Simulation summary

Formula	Space group	Case	Theory	Result	experiment
disodium sulfate-V	-	-	PET-MAD-S 1.6 (machine-learned potential)	V/N 12 Å^3/atom	volume = 12.67 Å³/atom (diffraction)
In2AlNAs2	Imm2	+3.6% shear strain between [001] and [010]	LDA	N(E) within ~0.2 eV of EF 0.090 states/eV per atom; strain energy 3.428 meV atom⁻¹; shear component of the stress tensor 1.471 GPa	-